Calculated properties

At the AM05 level, orthorhombic CrPSiO (Pmc2_1) (spins 90° spiral) shows a density of states within about 0.4 eV of the Fermi level of 0.404 states/eV per atom, a largest spin moment on one atom of 3.142 μB and an energy relative to the parallel start of -78.17 meV per Cr atom.
According to BEEF-vdW, orthorhombic PdPbS (Pca2_1) has a density of states within about 0.4 eV of the Fermi level of 0.357 states/eV per atom.
According to vdW-DF2, orthorhombic Ca4ZnCu5Al2 (Amm2) has a density of states within about 0.4 eV of the Fermi level of 0.474 states/eV per atom.
According to HSE, monoclinic Mn2Pd3Ag4Au2 (C2/m) (spins alternating (001) planes) has a density of states within about 0.4 eV of the Fermi level of 0.286 states/eV per atom, a largest spin moment on one atom of 4.591 μB and an energy relative to the ferromagnetic start of 14.57 meV per Mn atom.
At the SOGGA level, orthorhombic V6MnCo (Cmmm) (Cmmm order) shows a density of states within about 0.4 eV of the Fermi level of 0.914 states/eV per atom.
According to HISS, monoclinic Sc6TeO4 (C2/m) has a density of states within about 0.4 eV of the Fermi level of 0.277 states/eV per atom.
According to r2SCAN+rVV10, Nb4ZrSTe9 (Cm) has a density of states within about 0.4 eV of the Fermi level of 0.397 states/eV per atom.
At the r²SCAN level, rhombohedral NpB2C (R-3m) shows a density of states within about 0.4 eV of the Fermi level of 0.532 states/eV per atom, a spin polarisation near the Fermi level of 58.28 % and a largest spin moment on one atom of 3.356 μB. Experiment gives it an ordered moment of 1.05 μB (for Np, 4 K, 237Np Mössbauer spectroscopy).
According to GGA-PBEsol, monoclinic FeAlO4 (P2_1/c) (remark: not the ground state) has a density of states within about 0.4 eV of the Fermi level of 0.350 states/eV per atom, a spin polarisation near the Fermi level of -24.35 % and a largest spin moment on one atom of 2.050 μB.
At the HSE level, orthorhombic PuRuB4 (Cmmm) (+1% uniaxial strain along [010]) (remark: not the ground state) shows a density of states within about 0.4 eV of the Fermi level of 0.121 states/eV per atom, a spin polarisation near the Fermi level of 23.45 % and a largest spin moment on one atom of 4.419 μB.
According to rev-vdW-DF2, trigonal ordered HfSe1.8Te0.2 (P3m1) (+2% biaxial strain in the (0001) plane) has a density of states within about 0.4 eV of the Fermi level of 0.191 states/eV per atom, an energy relative to the unstrained cell of 7.126 meV/atom and a mean in-plane stress, positive in tension of 2.320 GPa.
According to GGA-PBEsol, trigonal In2Al4N5P (P3m1) has a density of states within about 0.4 eV of the Fermi level of 0.054 states/eV per atom.